Computed values

Calculations on In₄BAs₃Sb₂ [#8] (under biaxial strain of -1% in the (001) plane) with SG4 yield a volume per atom of 26.5 A^3/atom.
Calculations on BaNa₂GeSSe₃ [#1] with hybrid DFT (HSE06) yield a volume per atom of 27.5 A^3/atom.
Calculations on Mn₄Fe₃Al [#71] with DFT (r2SCAN) (remark: doubtful: it relaxed to a cell whose proportions differ from the given one's by over 8%) yield a volume per atom of 13.5 A^3/atom.
Calculations on CsNa₂BiSe₄ [#121] with hybrid DFT (HSE06) yield a volume per atom of 35.3 A^3/atom.
Calculations on Zr₄Ti₄Ag₃Hg [#107] with rVV10 yield a volume per atom of 19.8 A^3/atom.
With MACE-MPA-0+D3(BJ) (machine-learned potential), we obtain for I₂Br [#5] (uniaxially strained by -0.5% along [100]) a volume per atom of 41.1 A^3/atom.
Calculations on L12 VRh₃ with DFT (r2SCAN) yield a volume per atom of 13.4 A^3/atom. When VRh3 (Pm-3m) is measured, the volume is 13.55 Å³/atom (diffraction).
Calculations on CuAsO₄ [#12] with rev-vdW-DF2 yield a volume per atom of 11.0 A^3/atom.
Calculations on Sc₂InTe [#194] with DFT (r2SCAN) yield a volume per atom of 25.6 A^3/atom.
Calculations on Sc2S2Se [Immm] with DFT (PBEsol) yield a volume per atom of 22.0 A^3/atom.
Calculations on CdHgZn₂Te₄ [#8] (under biaxial strain of -1% in the (001) plane) with DFT (PBEsol) yield a volume per atom of 30.8 A^3/atom.
With rigid-ion Morse (force field), we obtain for BaSr₂Mg₃O₆ [#5] a volume per atom of 16.2 A^3/atom.